DFT (LDA) predicts that a sheet of TlI (+6% biaxial strain in its plane) has an electron affinity of 3.09 eV.
PET-MAD-S 1.6 (machine-learned potential) gives orthorhombic ordered In0.5Ga0.5Sb0.75As0.25 (Pmm2, orthorhombic) (remark: without LO-TO splitting) a highest zone-center phonon frequency of 221 cm-1.
DFT-PBE predicts that tetragonal ordered PbHf0.5Ti0.5O3 (P4/mmm, tetragonal) (remark: doubtful) has a hole mass (harmonic mean over directions) of 0.447 m_e.
PET-OMat-S+D3(BJ) (machine-learned potential) predicts that trigonal ordered In0.75Ga0.25Se0.75S0.25 (P3m1, trigonal) (at 2 GPa) (remark: without LO-TO splitting) has a highest zone-center phonon frequency of 284 cm-1.
RPBE predicts that HfWO5 (Pmn21) (-1.5% uniaxial strain along [100]) (remark: doubtful) has a hole mass (harmonic mean over directions) of 1.581 m_e.
DFT (LDA) predicts that PbSnO2 (P4mm) (+1.5% uniaxial strain along [110]) has a volume of 18.1 Å³/atom.
DFT (r2SCAN) gives zinc-blende HgSe (F-43m) (+1.2% biaxial strain in the (111) plane) an energy relative to the unstrained cell of 2.082 meV/atom and a mean in-plane stress, positive in tension of 0.957 GPa.
EAM (force field) predicts that TiMo2 (Fmmm) (-1% uniaxial strain along [010]) has a volume of 16.1 Å³/atom.
DFT-PBE predicts that trigonal Ga2NP (P3m1, trigonal) (remark: without LO-TO splitting) has a highest zone-center phonon frequency of 541 cm-1.
DFT-PBE gives half-Heusler NiHfSi an elastic constant C44 of 87.27 GPa, a Poisson's ratio (Hill average) of 0.260, a longitudinal speed of sound in a polycrystal of 5.409 km/s, a transverse speed of sound in a polycrystal of 3.083 km/s and an elastic Debye temperature of 403.0 K.
PBE+U predicts that orthorhombic cadmium niobium vanadium oxide (Cd2NbVO7) (Ima2, orthorhombic) has a net magnetic moment of 0.00 μB/atom.
hybrid DFT (HSE06) predicts that trigonal SnZrS3Se (P3m1, trigonal) has a theoretical smallest direct gap of 2.058 eV.
PET-OMAD-S (machine-learned potential) predicts that Na3BrI2 (P-3m1) (+2% biaxial strain in the (0001) plane) has an energy relative to the unstrained cell of 1.992 meV/atom and a mean in-plane stress, positive in tension of 0.510 GPa.
Experiment gives RbNiF3 (6H, P63/mmc) a saturation moment per atom of 0.152 μB. DFT-PBE gives hexagonal rubidium nickel fluoride (RbNiF3) (P6_3/mmc, hexagonal) a net magnetic moment of 0.40 μB/atom.
RPBE+D3 gives Cu4BiAs3S4 (Pm) (+1.6% biaxial strain in the (001) plane) (remark: doubtful: the average over energy may be far from the value at the Fermi level itself, and can even change the other way) a density of states within about 0.4 eV of the Fermi level of 0.123 states/eV per atom.
PET-OMAD-S+D3(BJ) (machine-learned potential) predicts that trigonal ordered Hf0.5Zr0.5Se2 (P-3m1, trigonal) (+2% biaxial strain in the (0001) plane, other dimensions held) has a lowest optical phonon at the zone centre (negative if imaginary) of 32.01 cm⁻¹.
Experimentally, TiBaO3 (Pm-3m) has a band gap of 3.41 eV (thermal gap from high-temperature equilibrium conductivity (above 600 C), conductivity minimum vs PO2). B3LYP predicts that cubic perovskite TiBaO3 has a theoretical band gap of 3.32 eV.
DFT-PBEsol gives monoclinic indium silver oxide (InAg7O4) (C2/m, monoclinic) a density of 7.317 g/cm³, a mean distance to the nearest neighbour of 2.080 Å, a lattice constant a of 7.278 Å, a lattice constant b of 6.254 Å, a lattice constant c of 9.594 Å and a β of the conventional cell of 103.9 °.
LAK predicts that rhombohedral intermetallic CoCu (R-3m, rhombohedral) has a volume of 12.0 Å³/atom.
DFT-PBEsol gives stishovite (SiO2) (P42/mnm) (+4.5% uniaxial strain along [110]) an energy relative to the unstrained cell of 23.61 meV/atom and a uniaxial stress, positive in tension of 20.41 GPa.
PET-OMat-S (machine-learned potential) gives monoclinic lead zinc nitride (PbZn2N2) (P2/m, monoclinic) a formation energy of 0.50 eV/atom.
DFT-PBEsol gives monoclinic tantalum vanadium oxide (Ta3VO10) (Pm, monoclinic) (+1.5% biaxial strain in the (100) plane, other dimensions held) a theoretical band gap of 1.39 eV.
hybrid DFT (HSE06) gives a 2D slab of MgGeI4 (on the lattice of CdGeI4) an ionization energy of 6.30 eV.
DFT-PBE predicts that hexagonal mercury beryllium sulfide (HgBe2S3) (P6_3mc, hexagonal) has a theoretical band gap of 1.05 eV.
MACE-MPA-0 (machine-learned potential) gives NiAs-type MgTe (P63/mmc) (at 3 GPa) an enthalpy relative to the wurtzite structure of -83.97 meV/atom.
MS2 predicts that cubic cesium tin chloride (CsSnCl3) (Pm-3m, cubic) (on the lattice of CsGeCl3) has a bulk modulus of 50 GPa.
optB88-vdW gives rhombohedral ordered InGa0.5Al0.5O3 (R3, rhombohedral) (+2% uniaxial strain along [0001]) a mean electron effective mass of 0.23 m_e.
rev-vdW-DF2 gives trigonal cadmium bismuth telluride (Cd2Bi2Te5) (P-3m1, trigonal) a volume of 33.8 Å³/atom.
DFT-PBEsol gives monoclinic ordered Si1.5Ge0.5C (Cm, monoclinic) (at 6 GPa) a volume of 12.5 Å³/atom.
DFT-PBEsol gives In3NAsSb (P3m1) a density of 6.053 g/cm³, a mean distance to the nearest neighbour of 2.446 Å, a lattice constant a of 4.106 Å and a lattice constant c of 20.87 Å.
GW (G0W0@PBE) gives orthorhombic Zr3GeO8 (Amm2, orthorhombic) a theoretical band gap of 4.27 eV.
Experimentally, OsP2 (Pnnm) has a volume of 14.64 Å³/atom (diffraction). DFT-PBE predicts that marcasite-type OsP2 has a volume of 15.0 Å³/atom.